First-principles data

formula & symmetry & case & method & remark & result & expt. \\
\hline
LiHg$_{3}$(0001) & No. 194 & t$_{film}$ = 7.1 Å & DFT-LDA & - & work function 4.37 eV & - \\
AuGaTe$_{2}$(11$\bar{2}$0) & No. 160 & t$_{film}$ = 4.4 Å & GGA-PBEsol & - & surface energy 0.14 J/m2 & - \\
InGaSe2 & R3m & neutral In interstitial, under -1.6% of biaxial strain in the (0001) plane (on the ordered crystal's own axes), 28-atom cell & PBE+D3(BJ) & - & largest shift of a host atom 0.319 Å & - \\
SnSiSSe$_{3}$ & - & two-dimensional structure & r²SCAN & doubtful & ionization potential 6.07 eV & - \\
MgS & P63mc & Cu substituting for Mg (site 1 of 2), 1 in 16 & GGA-PBEsol & - & substitution energy 3.37 eV & - \\
WC-type MoN & P-6m2 & (11-20) surface, 7.1 Å film & r²SCAN & - & work function 4.37 eV & MoN (phase not stated): work function = 5.33 eV (capacitor top electrode material) \\
A-type Lu2O3 & P-3m1 & - & r²SCAN & - & static dielectric constant 19.6 & Lu2O3 (Ia-3): static permittivity = 12.9 (polycrystal, 298 K) \\
rutile vanadium dioxide & - & tungsten substituting for vanadium, 1 in every 8 substituted & HSE & - & net spin moment of the cell 9 μB; largest spin moment on one atom 1.281 μB & - \\
cubic potassium fluorosilicate & - & - & DFT-LDA & - & calculated band gap 7.16 eV & optical gap = 9.6 eV (powder, 7.3 K, exciton peak in synchrotron VUV luminescence excitation spectrum) \\
diamond cubic Si & Fd-3m & neutral Si interstitial, 54-atom cell, from the pure elements & DFT-LDA & doubtful: it includes the strain energy of another functional's geometry & formation energy 2.94 eV & - \\
Cd$_{3}$Hg$_{3}$Se$_{2}$Te$_{4}$ & No. 1 & aluminum substituting for mercury (site 1 of 3), 1 in every 6 substituted & r²SCAN & - & lattice constant a 4.562 Å; lattice constant b 7.827 Å; lattice constant c 12.01 Å; mean distance from the doped site to its 4 nearest neighbours 2.663 Å; change in volume per atom -0.191 % & - \\
BaCoNiAs2 & I-4m2 & (100) surface, 8.1 Å film & GGA-PBE & - & magnetic moment 0.04 μB/atom & - \\
InBP2 & P3m1 & - & GGA-PBEsol & - & lowest optical phonon at the zone centre (negative if imaginary) 72.17 cm⁻¹ & - \\
Bi$_{6}$Te$_{6}$SeS$_{2}$ & - & two-dimensional structure & GGA-PBE & - & ionization potential 5.47 eV & - \\
WSeS & P-6m2 & Bi substituting for S (site 2 of 2), 1 in 12 & r²SCAN & doubtful & net spin moment of the cell 0.920 μB & - \\
AgP2BiSe6 & R-3 & sheet, 3 layers & PBE0@PBE & doubtful: the k-mesh, or the interpolation on it, may be too coarse & calculated smallest direct gap 2.815 eV & AgP2BiSe6 (R-3): smallest direct gap = 1.67 eV (at 20 K, by thermoreflectance, on a thin flake) \\
WMoS$_{2}$Se$_{2}$ & No. 156 & neutral selenium vacancy (site 2 of 4), 36-atom supercell & r2SCAN+D3(BJ) & - & calculated widest gap near the Fermi level 0.479 eV; calculated gap between filled and empty levels 0.479 eV & WMoS2Se2 (alloy, P63/mmc): optical gap = 1.74 eV (nanostructure, UV-Vis absorbance) \\
IrNiSi2 & Pmc21 & - & MACE-MPA-0 (machine-learned potential) & - & volume 13.3 Å³/atom & - \\
InAl$_{4}$P$_{5}$ & No. 160 & - & PET-OMAD-S+D3(BJ) (machine-learned potential) & - & elastic constant C44 33.64 GPa; Poisson's ratio (Hill average) 0.299; Vickers hardness (empirical estimate) 5.852 GPa; longitudinal speed of sound in a polycrystal 6.700 km/s; transverse speed of sound in a polycrystal 3.589 km/s; elastic Debye temperature 433.6 K & - \\
HfMoSi & No. 62 & - & r²SCAN & doubtful: it includes the strain energy of another functional's geometry & formation energy -0.74 eV/atom & - \\
zinc sulphide(0 0 1) & No. 136 & t$_{film}$ = 7.6 Å & PBE+D3(BJ) & - & electron affinity 3.52 eV & ZnS (phase not stated): electron affinity = 3.82 eV (300 K) \\
In$_{3}$GaSb$_{4}$ & No. 215 & - & MACE-MPA-0 (machine-learned potential) & - & bulk modulus 43 GPa & - \\
LaPd$_{5}$ & No. 191 & neutral palladium vacancy (6-fold site), 36-atom supercell & GGA-PBE & - & density of states within about 0.4 eV of the Fermi level 0.731 states/eV per atom & - \\
indium bismuthide & No. 129 & - & PBE+SOC & - & density of states within about 0.4 eV of the Fermi level 0.317 states/eV per atom & - \\